Calculations on intermetallic Mn₃Ni₂ [Immm] with HSE06 yield a calculated band gap of 0.00 eV.
Calculations on CaSnN2 [I-42d] with TASK yield a calculated band gap of 2.50 eV. In the lab, CaSnN2 (R-3m) shows a band gap of 2.3 eV (UV-vis diffuse reflectance).
Calculations on intermetallic PdNiAgIn₂ [P3m1] with HSE06 yield a calculated band gap of 0.00 eV.
With HSE12+SOC, we obtain for Lu₂OSeF₂ [R-3m] ((11-20) in-plane biaxial strain of +2%) a calculated band gap of 3.75 eV.
With GLLB-SC, we obtain for In₃Al₃Sb₂As₄ [P3m1] ((11-20) in-plane biaxial strain of -2%) a calculated band gap of 0.65 eV.
Calculations on wurtzite ZnS [P63mc] (-1.2% uniaxial strain along [11-20]) with LDA yield a calculated band gap of 1.92 eV. In experiments on unstrained ZnS (2H, P63mc), the band gap is 3.91 eV (2 K, gap at Gamma).
With HSE06, we obtain for LiThNTe [R-3m] a calculated band gap of 1.83 eV.
Calculations on intermetallic ZnLaScCd [F-43m] with PBEsol yield a calculated band gap of 0.00 eV.